Simulation summary

Calculations on Nb3TeBr7 (P3m1) (with the lattice vectors of Nb3TeI7) with HSE06+D3(BJ) yield a computed smallest direct gap of 1.564 eV.

With LDA, we obtain for ordered Zr0.5Ti0.5Te2 (P2/m) (uniaxial strain ∥ [001]: -1%) a mean atomic volume of 27 Å3/atom.

Calculations on NaPtO6I (P312) with MACE-MPA-0 (machine-learned potential) yield a GH of 27.78 GPa, a Young's modulus E in the Hill approximation of 69.16 GPa, a single-crystal elastic constant C11 of 162.5 GPa, a single-crystal elastic constant C12 of 60.57 GPa, a single-crystal elastic constant C13 of 18.11 GPa and a single-crystal elastic constant C33 of 30.88 GPa.

Calculations on SrCaSe4 (Cmmm) with PBEsol yield a mean atomic volume of 27 Å3/atom.

With PET-MAD-S 1.6 (machine-learned potential), we obtain for ordered CdAl1.5Ga0.5Se4 (C2) a lowest ω_opt(Γ) (< 0 if imaginary) of 42.84 1/cm.

With WC, we obtain for zinc blende beryllium monosulfide (F-43m) (+1.5% biaxial strain parallel to (111)) a mean atomic volume of 15 Å3/atom.

Calculations on RbMgNaTe2 (I-4m2) with PBEsol yield a computed electronic band gap of 1.7 eV.

Calculations on MgPd6In (P4/mmm) with rev-vdW-DF2 yield an electronic density of states near the Fermi level (within about 0.2 eV) of 0.995 states/eV per atom.

Experiment gives unstrained TaPt3 (Pmmn) a volume of 15.39 Å³/atom (diffraction). Calculations on TaPt3 (Pm-3m) (-2% biaxial strain parallel to (110)) with TM yield a mean atomic volume of 15 Å3/atom.

With r2SCAN, we obtain for TiNi2Si6 (Immm) (+1% biaxial strain in the (010) plane) a mean atomic volume of 14 Å3/atom.

Calculations on P4Ta2O11 (P-1) with r2SCAN (remark: doubtful) yield a direction-averaged hole mass mh (harmonic mean) of 3.288 m_e.

With HSE06+D3(BJ), we obtain for TiPt2S2Se4 (P3m1) (at 0.5 gigapascals) a computed electronic band gap of 0.0 eV.

Calculations on VTa8 (I4/mmm) with PBEsol yield a density ρ of 16.07 g cm⁻³, an avg. NN distance rNN of 2.783 Å, a lattice parameter a of 9.757 Å, a cell length c of 3.252 Å and an average nearest-neighbor distance at the 8-coordinate Ta site of 2.824 Å.

With SCAN, we obtain for BaAu2HfSe4 (I222) (remark: doubtful: it includes the strain energy of another functional's geometry) an E_f of -1.1 eV atom⁻¹.

Calculations on Ti6PdSe2 (P-62m) with PET-OMat-S (machine-learned potential) yield a mean atomic volume of 16 Å3/atom.

Calculations on CaPtN (P42/mmc) (on the lattice of BaPtN) with r2SCAN yield an avg. NN distance rNN of 2.240 Å and an average nearest-neighbor distance at the 4-coordinate Ca site of 2.859 Å.

Calculations on InCuO (Cmme) (at 2.5 gigapascals) with r2SCAN (remark: doubtful: the average over energy may be far from the value at the Fermi level itself, and can even change the other way) yield an electronic density of states near the Fermi level (within about 0.4 eV) of 0.199 states/eV per atom.

With LDA, we obtain for SrO2 (Pnma) (-0.8% biaxial strain in the (001) plane) a computed smallest direct gap of 2.745 eV.

With r2SCAN+D3(BJ), we obtain for C6H8FNTe2 (P41) a computed electronic band gap of 1.8 eV.

With r2SCAN, we obtain for PbMnZnF6 (P312) a computed electronic band gap of 2.7 eV.

With LDA, we obtain for SrAuO2 (C2/m) (-1.5% uniaxial strain along [010]) a computed smallest direct gap of 1.727 eV.

Experimentally, VS (P63/mmc) has a volume of 14.21 Å³/atom (diffraction). Calculations on VS (F-43m) with r2SCAN yield a mean atomic volume of 19 Å3/atom.

Calculations on Rb2NaZnF6 (Fm-3m) with PBEsol yield a ΘD (elastic) of 305.4 K.

With HSE06, we obtain for GdOCl (P4/nmm) a total magnetic moment per atom of 2.3 μB per atom.

Calculations on Pb2SnHgSe4 (P2/m) with HSE06 yield a computed electronic band gap of 0.0 eV.

With HSE06, we obtain for Rb5RhSeO2 (P4/mmm) a computed electronic band gap of 2.5 eV.

Calculations on WRuIr2O8 (Cmm2) (uniaxial ε_[100] = +3%, ε⊥ = 0) with r2SCAN yield an electronic density of states near the Fermi level (within about 0.4 eV) of 0.471 states/eV per atom.

Experiment gives unstrained CaGa4O7 (C2/c) a volume of 13.36 Å³/atom (diffraction). With r2SCAN, we obtain for CaGa4O7 (C2/c) (uniaxial strain ∥ [100]: +1.6%) a mean atomic volume of 14 Å3/atom.

With r2SCAN, we obtain for SrVF6 (R-3m) (AFM, alternating (0001) planes) a total magnetic moment per atom of 0.0 μB per atom.

Calculations on TiMo2TaSi4 (Pmm2) (+1.2% biaxial strain parallel to (100)) with PBEsol yield a mean atomic volume of 15 Å3/atom.

Calculations on LuAu2O4 (I41/a) with vdW-DF-cx yield an electronic density of states near the Fermi level (within about 0.4 eV) of 0.536 states/eV per atom.

With r2SCAN, we obtain for PbAu2SiS4 (I222) a direction-averaged hole mass mh (harmonic mean) of 0.603 m_e.